First-principles data

* rhombohedral Sr₂Cl₂BrI [No. 160], ε_biax = +3.6% in the (0001) plane, all other strains zero: HSE06@PBE computed smallest direct gap 5.013 eV
* tetragonal TlPbClI₂ [No. 123]: PBE0 computed smallest direct gap 2.406 eV
* hexagonal GaSe (gallium monoselenide) [No. 187]: PBE+D3(BJ) computed smallest direct gap 0.772 eV [measured: smallest direct gap = 2.03 eV (ε, single crystal, optical absorption)]
* ZnTiO2Cl2 [Pmm2]: PBEsol0 computed smallest direct gap 4.237 eV
* Ga2AlB3N6 [R3]: r2SCAN+rVV10 computed smallest direct gap 2.682 eV
* B3 zinc monoxide, (111) in-plane biaxial strain of +3%: LDA (VWN) computed smallest direct gap 0.508 eV [measured: unstrained ZnO (zinc blende, F-43m): band gap = 3.27 eV]
* tetragonal ZnPbO₂ [No. 99], uniaxial strain ε = -1% along [100]: HSE06@PBE computed smallest direct gap 3.060 eV
* zinc-blende GaAs [F-43m]: PBE+D3(BJ) computed smallest direct gap 0.423 eV [measured: band gap = 1.43 eV (sphalerite, at Γ)]
* 2H-plumbous iodide [No. 164], (0001) in-plane biaxial strain of +3%: r2SCAN+rVV10 computed smallest direct gap 2.538 eV [measured: unstrained PbI2 (P-3m1): band gap = 2.55 eV (a direct gap, at about 4 K, from the exciton series)]
* monoclinic KCuH₂O₂ [No. 5], under 2.5 GPa pressure: PBE+D3(BJ) computed smallest direct gap 2.678 eV
* orthorhombic HfZrO₄ (hafnium zirconate) [No. 65]: PBE0@PBE computed smallest direct gap 6.404 eV
* cubic Sr₂SnTiO₆ [No. 225], under 15 GPa pressure: HSE06 computed smallest direct gap 5.248 eV
* cubic BaSeO₄ (barium selenate) [No. 216]: PBE0@PBE computed smallest direct gap 6.120 eV
* ZB indium monophosphide, ε_biax = +2% in the (001) plane, all other strains zero: HSE06@PBE computed smallest direct gap 0.761 eV [measured: unstrained InP (cubic (-43m), F-43m): band gap = 1.35 eV]
* wurtzite aluminium antimonide: GW (G0W0@PBEsol) computed smallest direct gap 1.609 eV [measured: AlSb (phase not stated): smallest direct gap = 2.3 eV (298 K, at zone centre)]
* trigonal Cu₂InAlO₄ [No. 164]: LDA computed smallest direct gap 1.296 eV
* alpha-sodium aluminum dioxide, (0001) in-plane biaxial strain of +1.2%: GW (G0W0@PBEsol) computed smallest direct gap 7.185 eV
* GeSiC2 [R3m], on the lattice of SnSiC2: HSE06@PBE computed smallest direct gap 3.582 eV
* monoclinic GeSi₂N₄ [No. 6]: PBE computed smallest direct gap 3.466 eV
* orthorhombic YScGaN₃ [No. 44]: r2SCAN computed smallest direct gap 2.023 eV
* orthorhombic Sn₃GeSi₂N₈ [No. 44], +3.38% shear deformation between [001] and [010]: LDA computed smallest direct gap 0.956 eV
* hexagonal GaInO₃ [No. 194], lattice parameters set to ScInO₃ values: HSE06 computed smallest direct gap 2.331 eV [measured: unstrained GaInO3 (β-Ga2O3 type, C2/m): band gap = 3.3 eV (approximate)]
* tetragonal YSc₂N₃ [No. 123]: HSE06 computed smallest direct gap 0.900 eV
* monoclinic In₃GaN₄ [No. 6]: PBEsol+D3(BJ) (remark: doubtful: the gap is so narrow that the bands may be crossed or inverted) computed smallest direct gap 0.079 eV
* monoclinic Ag₂GaAlO₄ [No. 7]: HSE06@PBE computed smallest direct gap 2.167 eV
* orthorhombic BaMgTe₂O₇ [No. 40], +3% [100] uniaxial strain, lateral dimensions fixed: r2SCAN computed smallest direct gap 2.548 eV
* monoclinic HfZr₂TiO₈ [No. 3], +1.5% shear deformation between [010] and [001]: PBE computed smallest direct gap 3.008 eV
* trigonal InGa₃Te₂Se₂ [No. 156], (0001) in-plane biaxial strain of -1.6%: PBE+D3(BJ) computed smallest direct gap 0.627 eV
* tetragonal In₂GaAl₃P₆ [No. 115], (110) in-plane biaxial strain of -1%: HSE06@PBE computed smallest direct gap 2.261 eV
* BaAl2ZrO6 [P21/m], at 3 GPa: HSE06@PBE computed smallest direct gap 4.430 eV
* rhombohedral Mg₃Zn₂O₅ [No. 166], under 8 GPa pressure: HSE06 computed smallest direct gap 4.308 eV
* rhombohedral CsICl₂ (cesium dichloroiodate) [No. 166]: PBE computed smallest direct gap 2.444 eV